Simulation summary

[MEAM (force field)] Cu₅Co in P4/mmm, uniaxial [001] strain of +2.25%: minimum optical phonon frequency ω_min at the Γ point (imaginary modes negative) = 76.65 cm-1
[PET-OMat-S (machine-learned potential)] VZr₂C₃ in I4/mmm (remark: without LO-TO splitting): highest optical phonon frequency at Γ = 734 cm-1
[r²SCAN] HgCaI₂ in R-3m, ε_biax = +4.5% in the (11-20) plane: minimum optical phonon frequency ω_min at the Γ point (imaginary modes negative) = 10.38 cm-1, orientationally averaged electronic relative permittivity εr,∞ = 3.315, directionally averaged long-wavelength refractive index = 1.821
[HSE06] GaTa₄C₂As in P-6m2, at the lattice parameters of Ta₄SnC₂As: mean density of states in a window of roughly ±0.2 eV centred on EF = 0.263 states/eV per atom
[PBEsol] BiInO3 in Pna21, +1.5% biaxial strain in the (010) plane, other dimensions held: energy difference ΔE with respect to the unstrained lattice = 4.429 meV/atom, mean biaxial stress (tension positive) = 3.291 GPa
[HSE06] Ba2Mg3Al in R-3m: volume per atom = 31.8 Å3/atom [measured: Ba2Mg3Al (P63/mmc): volume = 29.41 Å³/atom (293 K, diffraction)]
[LDA] BaSb2Te4 in R-3m: ΔHf = -0.55 eV atom⁻¹
[PET-OMAD-S (machine-learned potential)] CdAgICl₂ in Cm (remark: doubtful: the cell and its end members may not have kept one structure): AgCdCl₃–AgCdI₃ mixing energy (C2/m endmembers as reference) = 0.426 meV/atom
[HISS] MgTi2Cr in P4/mmm (remark: without LO-TO splitting): highest optical phonon frequency at Γ = 361 cm-1
[MACE-MPA-0 (machine-learned potential)] Sn₂Se in P6₃/mmc (remark: without LO-TO splitting): highest optical phonon frequency at Γ = 128 cm-1
[HSE06+D3] HfW₂O₈ (hafnium tungstate) in P-3m1, ε_biax = -1.6% in the (0001) plane: theoretical lowest direct bandgap = 5.297 eV, energy difference ΔE with respect to the unstrained lattice = 3.670 meV/atom, mean biaxial stress (tension positive) = -2.178 GPa
[optB88-vdW] HfCu₂P₂ in P-3m1, pressurized to 2 GPa: mean density of states in a window of roughly ±0.2 eV centred on EF = 0.123 states/eV per atom
[PBEsol] GaZnPdCu in F-43m: ΔHf = -0.35 eV atom⁻¹
[HSE06] SrK₂I₄ in C2/m (remark: doubtful: it includes the strain energy of another functional's geometry): ΔHf = -1.79 eV atom⁻¹
[PBEsol] ZrPd2In in Fm-3m: mean density of states in a window of roughly ±0.2 eV centred on EF = 0.678 states/eV per atom, ⟨vF⟩ = 3.927 10⁵ m/s
[PBEsol] Lu₄Ba₃O₉ in R-3: Debye temperature (elastic) = 348.1 K